* V2MoSe4Te2 [P3m1]: HSE06 total magnetic moment per atom 0.23 Bohr magnetons per atom
* cubic monogermane [I-43m, cubic], at 1 GPa: mBEEF (remark: doubtful) mh* (harmonic average over directions) 1.063 m_0
* monoclinic Al1 O6 V2 [C2/m, monoclinic], on the lattice of V2InO6: optPBE-vdW total magnetic moment per atom 0.11 Bohr magnetons per atom
* tetragonal Co1 Ga5 Y1 [P4/mmm, tetragonal], +1.5% biaxial strain in the (001) plane: MACE-MPA-0 (machine-learned potential) volume per atom 17.8 A^3/atom
* rhombohedral lanthanum lutetium oxide [R-3c, rhombohedral]: PBEsol CBM effective mass 0.60 m_0
* Ga3Al5P7As [R3m], -1.5% biaxial strain in the (0001) plane: HSE06 lattice parameter a 3.823 Å, c-axis length 76.63 Å, D_calc 3.266 g/cm3, average nearest-neighbor distance 2.353 Å, minimum first-shell distance around Ga 2.350 Å, distance from gallium to the furthest atom in its first coordination sphere 2.365 Å
* rhombohedral Be2 S3 Te2 Zn3 [R3m, rhombohedral], +5.4% shear strain between [0001] and [1-100]: PBEsol calculated minimum direct energy gap 0.582 eV
* monoclinic C5H8F4N2O [C2/c, monoclinic], at 2 GPa: rVV10 volume per atom 7.9 A^3/atom [expt.: C5H8F4N2O (C2/c) at ambient pressure: volume = 9.04 Å³/atom (93 K, diffraction)]